DFT results

Experimentally, ScAs (Fm-3m) has a volume of 20.39 Å³/atom (diffraction). According to r²SCAN, scandium arsenide (ScAs) in P6₃/mmc (initialized in the wurtzite phase) has a volume of 25.2 Å³ per atom.